Calculations on MgOsO4 in Pnc2 with GGA-PBEsol yield an enthalpy of formation of -1.62 eV atom⁻¹.
With revM06, we obtain for Al5NP3As in R3m (on the lattice of Ga5NP3As) a theoretical electronic band gap of 2.21 eV.
Calculations on AlB2N3 in P-4m2, no. 115 (+1.5% biaxial strain in the (001) plane) with r²SCAN yield an E_strained − E_unstrained of 6.091 meV/atom and an avg. in-plane stress (+ = tension) of 9.252 GPa.
Calculations on InN in F-43m, no. 216 with GGA-PBEsol yield a Poisson's ratio (Voigt–Reuss–Hill average) of 0.327, a longitudinal wave speed cL in a polycrystal of 5.459 km s⁻¹, an isotropic aggregate VS of 2.765 km s⁻¹ and a Debye temperature ΘD from the average sound velocity of 370.0 K. Experiment gives InN (P63mc) a Debye temperature of 660 K (298 K).
Calculations on AlTa3B8 in P6/mmm, no. 191 with GGA-PBEsol yield an average DOS within approximately ±0.4 eV of the Fermi level of 0.234 states/eV per atom.
With PET-OMat-S (machine-learned potential), we obtain for GeSi5 in I-4m2 (at 1 GPa) a volume of 20.6 Å³/atom.
With M06-SX, we obtain for PbTa2 in I4/mmm, no. 139 (-3.6% biaxial strain in the (110) plane) a theoretical electronic band gap of 0.00 eV.
With EAM (force field), we obtain for CuAu-type PtNi a volume of 12.6 Å³/atom.
Calculations on Ca8N4Se in F-43m with GGA-PBEsol (remark: doubtful) yield a low-frequency dielectric constant of 18.3.
With PET-OMat-S+D3(BJ) (machine-learned potential), we obtain for ordered In2Se2.5S0.5 in Cm, no. 8 (-2.4% uniaxial strain along [010]) a volume of 24.7 Å³/atom.
With GGA-PBEsol, we obtain for Cs2KNb3O9 in P3m1 a mean high-frequency relative permittivity of 5.175, a zero-frequency electronic refractive index (directional average) of 2.275 and an optical birefringence (extraordinary minus ordinary) of -0.164.
Calculations on HgTe in F-43m (at 2 GPa) with r2SCAN-L yield a volume of 34.7 Å³/atom. Experimentally, HgTe (F-43m) at ambient pressure has a volume of 34.01 Å³/atom (diffraction).
Calculations on ZnHgBeSe3 in Imm2, no. 44 with GGA-PBEsol (remark: without LO-TO splitting) yield a highest phonon wavenumber at q = 0 (without LO–TO splitting) of 486 cm⁻¹.
Calculations on AuSrSi3 in I4mm, no. 107 with GGA-PBEsol yield a volume of 19.0 Å³/atom.
With GGA-PBEsol, we obtain for Ag2CuC3N3S3 in Cm, no. 8 a mean high-frequency relative permittivity of 4.171 and a zero-frequency electronic refractive index (directional average) of 2.042.
With rMS-RPBEl, we obtain for Bi4O4TeSe in Cmmm, no. 65 an alloy formation enthalpy from the I4/mmm parent compounds Bi2O2Se and Bi2O2Te of 7.161 meV/atom.